Within r2SCAN meta-GGA, orthorhombic TiPdP [Pnma] is found to have a shear modulus of elasticity of 67.7 GPa, a Young's modulus E of 179 GPa, a Poisson's ratio ν of 0.32, a ρ of 7.13 g/cm^3, a hydrostatic bulk modulus of 170 GPa and a universal anisotropy index A^U of 0.49.
Within r2SCAN meta-GGA, hexagonal Sc5P3 [P63/mcm] is found to have a shear modulus of elasticity of 72.8 GPa, a Young's modulus E of 177 GPa, a Poisson's ratio ν of 0.22, a ρ of 3.67 g/cm^3, a hydrostatic bulk modulus of 104 GPa and a universal anisotropy index A^U of 0.06.
Within r2SCAN meta-GGA, hexagonal Ti5Sn3O [P63/mcm] is found to have a shear modulus of elasticity of 69.6 GPa, a Young's modulus E of 177 GPa, a Poisson's ratio ν of 0.27, a ρ of 6.78 g/cm^3, a hydrostatic bulk modulus of 129 GPa and a universal anisotropy index A^U of 0.05.
cubic Pd6PtZn [Fm-3m] was studied in r2SCAN meta-GGA, where its shear modulus of elasticity equals 53.0 GPa, its Young's modulus E equals 146 GPa, its Poisson's ratio ν equals 0.37, its ρ equals 12.7 g/cm^3, its hydrostatic bulk modulus equals 192 GPa and its universal anisotropy index A^U equals 1.2.
Within r2SCAN meta-GGA, La2Rh4AlGe3 [P-4m2] is found to have a shear modulus of elasticity of 37.1 GPa, a Young's modulus E of 102 GPa, a Poisson's ratio ν of 0.38, a ρ of 8.35 g/cm^3, a hydrostatic bulk modulus of 137 GPa and a universal anisotropy index A^U of 0.37.
Within r2SCAN meta-GGA, orthorhombic ScTiGe4 [Amm2] is found to have a shear modulus of elasticity of 70.6 GPa, a Young's modulus E of 171 GPa, a Poisson's ratio ν of 0.21, a ρ of 6.17 g/cm^3, a hydrostatic bulk modulus of 96.3 GPa and a universal anisotropy index A^U of 0.38.
cubic TiRhAs [F-43m] was studied in r2SCAN meta-GGA, where its shear modulus of elasticity equals 61.1 GPa, its Young's modulus E equals 164 GPa, its Poisson's ratio ν equals 0.34, its ρ equals 7.47 g/cm^3, its hydrostatic bulk modulus equals 171 GPa and its universal anisotropy index A^U equals 0.41.
SmVO4 [I41/amd] was studied in r2SCAN meta-GGA, where its shear modulus of elasticity equals 47.2 GPa, its Young's modulus E equals 127 GPa, its Poisson's ratio ν equals 0.34, its ρ equals 5.23 g/cm^3, its hydrostatic bulk modulus equals 132 GPa and its universal anisotropy index A^U equals 3.7. As measured, SmVO4 (I41/amd) has a bulk modulus of 129 GPa (powder, high-pressure X-ray diffraction in methanol-ethanol-water).
Within r2SCAN meta-GGA, orthorhombic rubidium hypophosphite (RbH2PO2) [Pnma] is found to have a shear modulus of elasticity of 5.7 GPa, a Young's modulus E of 15.2 GPa, a Poisson's ratio ν of 0.34, a ρ of 2.61 g/cm^3, a hydrostatic bulk modulus of 14.1 GPa and a universal anisotropy index A^U of 1.1.
Within r2SCAN meta-GGA, orthorhombic YPd5Ge2 [Immm] is found to have a shear modulus of elasticity of 45.8 GPa, a Young's modulus E of 124 GPa, a Poisson's ratio ν of 0.36, a ρ of 9.34 g/cm^3, a hydrostatic bulk modulus of 142 GPa and a universal anisotropy index A^U of 0.50.
hexagonal SnNb3S6 [P63/mcm] was studied in r2SCAN meta-GGA, where its shear modulus of elasticity equals 44.3 GPa, its Young's modulus E equals 108 GPa, its Poisson's ratio ν equals 0.22, its ρ equals 4.60 g/cm^3, its hydrostatic bulk modulus equals 61.3 GPa and its universal anisotropy index A^U equals 0.78. In experiments on SnNb3S6 (hexagonal, Sn-intercalated NbS2), the density is 4.707 g/cm³ (calculated from X-ray cell).
Within r2SCAN meta-GGA, tetragonal Ta6VPd [I4/mmm] is found to have a shear modulus of elasticity of 67.4 GPa, a Young's modulus E of 182 GPa, a Poisson's ratio ν of 0.35, a ρ of 15.1 g/cm^3, a hydrostatic bulk modulus of 199 GPa and a universal anisotropy index A^U of 0.26.